{"formula": "HfFeSb", "sg": "F-43m, No. 216", "xc": "DFT-PBE", "V/N [A^3/atom]": 19.2}
{"formula": "DyGa3", "sg": "Pm-3m, No. 221", "xc": "BEEF-vdW", "remark": "4f moments left out", "net magnetization [μB/atom]": 0.00}
{"formula": "ThAu2(0001) surface", "sg": "P6/mmm, No. 191", "xc": "r²SCAN+rVV10", "vacuum work function [eV]": 4.02}
{"formula": "Ba5Nb2O10", "sg": "C2", "case": "interstitial O", "xc": "DFT (r2SCAN)", "O binding energy (one added atom) [eV]": 0.75, "lattice volume expansion due to a single oxygen interstitial [Å^3]": 6.2, "net spin moment change of the simulation cell after inserting one oxygen atom [μB]": 0.00}
{"formula": "Zn3SbI3", "sg": "Amm2, No. 38", "xc": "hybrid DFT (HSE06)", "calculated energy gap [eV]": 1.86}
{"formula": "SrCa3O4", "sg": "Pm-3m", "case": "interstitial H", "xc": "DFT (r2SCAN)", "H binding energy (one added atom) [eV]": -2.64, "lattice volume expansion due to a single hydrogen interstitial [Å^3]": 5.1, "net spin moment change of the simulation cell after inserting one hydrogen atom [μB]": 1}
{"formula": "AlSi38BC38N2", "sg": "Pm", "xc": "DFT (r2SCAN)", "energy relative to competing phases [meV atom⁻¹]": 33}
{"formula": "Na2SnCl6", "sg": "R-3, No. 148", "xc": "r²SCAN+rVV10", "electron density-of-states effective mass [mₑ]": 1.25, "minimum directional electron effective mass [mₑ]": 1.12, "electron effective mass in the heaviest direction [mₑ]": 1.65, "energy of the next band above the CBM at the same k-point, relative to the CBM [eV]": 3.55, "hole density-of-states effective mass [mₑ]": 8.42, "minimum eigenvalue of the hole effective-mass tensor [mₑ]": 2.15}
{"formula": "LiMgTa4O12", "sg": "Pmmm", "case": "(110) surface", "xc": "DFT (r2SCAN)", "surface energy σ [J/m2]": 1.12}
{"formula": "Tb5MgNi2", "sg": "I4/mcm, No. 140", "xc": "DFT (r2SCAN)", "remark": "4f moments left out", "net magnetization [μB/atom]": 0.00}
{"formula": "TmTa3S6", "sg": "R32", "xc": "DFT (r2SCAN)", "E_f [eV per atom]": -1.55}
{"formula": "CHBr2(CH3) as modeled", "xc": "VASP (PBE-TS)", "lattice energy (U) [kJ/mol]": 54.2, "molar volume V/n [cm³/mol]": 74.2}
{"formula": "Ge in Al39Ga9N48", "xc": "HSE (32% exact exchange) with Kumagai-Oba charge correction", "(+1/−1) charge transition level (CTL) depth [eV]": 0.598, "effective U [eV]": -0.735, "optical ionization energy E_opt [eV]": 2.43}
{"formula": "cubic BaFeO3", "sg": "Pm-3m, No. 221", "experimental value": "BaFeO3 (R3m): volume 13.08 Å³/atom (293 K, diffraction)", "xc": "DFT (r2SCAN)", "V/N [A^3/atom]": 12.2}
{"formula": "cubic Laves phase CaAl2(111) surface", "xc": "DFT-PBE", "surface energy σ [J/m2]": 0.95}
{"formula": "Rh2PdPt", "sg": "R3m, No. 160", "xc": "DFT (r2SCAN)", "V/N [A^3/atom]": 14.4}
{"formula": "AgGaTe2", "sg": "I-42d, No. 122", "experimental value": "band gap 1.36 eV", "xc": "hybrid DFT (HSE06)", "calculated smallest direct gap [eV]": 1.24}
{"formula": "LiCuNb2S4", "sg": "R-3m", "xc": "DFT (r2SCAN)", "E_f [eV per atom]": -1.17}
{"formula": "Sr2CuNiN2", "sg": "P21/m, No. 11", "xc": "DFT (r2SCAN)", "largest site-resolved magnetic moment [μB]": 0.49, "magnetisation μ_0M [T]": 0.00, "ferromagnetic stabilization energy relative to the lowest competing magnetic order [meV per magnetic atom]": -16}
{"formula": "ZIF(Zn) with Cl at ligand site 2 and N at sites 4 and 5", "xc": "PBE perturbation theory with r²SCAN-D4 force constants", "static dielectric constant": 2.05}
{"formula": "ScMg2", "sg": "P-3m1", "xc": "DFT (r2SCAN)", "remark": "the magnetic order is undecided", "net magnetization [μB/atom]": 0.18}
{"formula": "Na3AlH6", "sg": "P21/c", "xc": "DFT (r2SCAN)", "net magnetization [μB/atom]": 0.00}
{"formula": "LaCoSn2", "sg": "Cmcm", "xc": "r²SCAN+rVV10", "mass density [g/cc]": 7.81, "energy relative to competing phases [meV atom⁻¹]": 49, "E_coh [eV per atom]": 4.56, "D(E_F) [per eV per atom]": 0.55}
{"formula": "Ba3BiN", "sg": "P63/mmc", "xc": "r²SCAN+rVV10", "V/N [A^3/atom]": 33.5}
{"formula": "half-Heusler NbCoSb", "sg": "F-43m", "xc": "DFT (r2SCAN)", "E_f [eV per atom]": -0.20}
{"formula": "BiCd2O2(PO4)", "sg": "Cc", "xc": "DFT (r2SCAN)", "net magnetization [μB/atom]": 0.00}
{"formula": "TiTc4OsN2(10-12) surface", "sg": "P-6m2, No. 187", "xc": "DFT (r2SCAN)", "surface energy σ [J/m2]": 2.96}
{"formula": "Ir3Cu-coated iridium (111) at 250 °C under a strain of +2%", "xc": "Our DFT code (PBE)", "center of the d band [eV]": -2.03, "lowest energy of exchange with the subsurface layer [eV]": -0.29, "adsorption energy per adsorbed CO [eV]": -2.18, "atop M–CO stretch frequency [cm^-1]": 515, "C–O stretching frequency of atop CO [cm^-1]": 2032}
{"formula": "Si: silicon with 2 Pt and 2 H added, structure b450d7", "xc": "Our DFT code (PBEsol)", "E − E_initial [eV]": -1.06}
{"formula": "CrB-type SrGe", "experimental value": "volume 28.46 Å³/atom (diffraction)", "xc": "DFT-PBE", "V/N [A^3/atom]": 29.3}
{"formula": "Ge: germanium with 2 N and 1 Si added, in charge state +2, structure 513b1f", "xc": "Our DFT code (PBEsol)", "E − E_initial [eV]": -3.45}
{"formula": "ScGa2AlO6", "sg": "R3, No. 146", "xc": "DFT (r2SCAN)", "mass density [g/cc]": 5.20, "energy relative to competing phases [meV atom⁻¹]": 55, "E_coh [eV per atom]": 5.79}